DFT-PBEsol gives intermetallic HfTiRuZn [I4/mmm, no. 139] an elastic modulus C33 of 193.4 GPa, an elastic modulus C44 of 77.04 GPa, a polycrystalline Poisson's ratio ν (Hill average) of 0.303, a longitudinal sound speed in the polycrystalline material of 5.021 km s⁻¹, a transverse sound velocity v_t of the polycrystalline aggregate of 2.670 km s⁻¹ and a θ_D from the mean sound velocity of 353.6 K.

PET-OMAD-S (machine-learned potential) predicts that intermetallic BaRh2Sn [R-3m, no. 166] (+1.5% [0001] uniaxial strain) has a volume per atom of 24.4 Å³/atom.

DFT-HSE06 gives intermetallic VCrIr3Mn3 [P-6m2, no. 187] (+2% [11-20] uniaxial strain) (remark: doubtful: the cells may differ in a second way, such as a distortion that only some of them made, so their differences needn't come from the stated change) a density of states N(E) averaged over approximately E_F ± 0.2 eV of 0.541 states/eV per atom, an E_strain of -26.37 meV atom⁻¹ and a uniaxial tensile stress (negative in compression) of -3.945 GPa.

DFT-PBEsol predicts that Ba3CdSn2O8 [Pm] has a bulk elastic modulus of 86 GPa.

DFT-PBEsol gives InBiO4 (indium bismuth oxide) [Cmmm, no. 65] (biaxial ε_∥ = -1.5%, (001) plane) (remark: doubtful) a lowest Γ-point phonon frequency excluding acoustic modes (imaginary reported as negative) of 31.89 cm⁻¹.

PET-OMat-S (machine-learned potential) predicts that YSH [P6_3/mmc, no. 194] (biaxial ε_∥ = -2%, (11-20) plane) (remark: without LO-TO splitting) has a top zone-centre optical mode of 1226 cm⁻¹.

DFT-r2SCAN predicts that TaPt2 [Immm] (+1.2% shear strain between [100] and [010]) has a density of states N(E) averaged over approximately E_F ± 0.2 eV of 0.498 states/eV per atom, a mean carrier speed at the Fermi energy of 6.328 10⁵ m/s, an E_strain of 1.094 meV atom⁻¹ and a shear component of the stress tensor of 1.857 GPa.

DFT-PBEsol gives NaAg2ScCl6 [R-3] (-2% uniaxial strain along [1-100]) a computed band gap of 2.76 eV.

PET-OMAD-S (machine-learned potential) gives intermetallic Ti3Au [P4/mmm, no. 123] (biaxial ε_∥ = +1%, (001) plane) a volume per atom of 16.5 Å³/atom. Experiment gives unstrained Ti3Au (Pm-3m) a volume of 17.83 Å³/atom (diffraction).

DFT-HSE06 gives WHfTiO6 (tungsten hafnium titanium oxide) [P1, no. 1] a conduction-band effective mass of 1.16 mₑ.

DFT-HSE06 predicts that hcp Ag [P6_3/mmc, no. 194] (biaxial ε_∥ = -1%, (11-20) plane) has a lowest Γ-point phonon frequency excluding acoustic modes (imaginary reported as negative) of 71.03 cm⁻¹.

DFT-HSE06 predicts that ordered InP0.25Sb0.75 [P-4m2, no. 115] has a computed direct gap E_g,dir of 0.348 eV.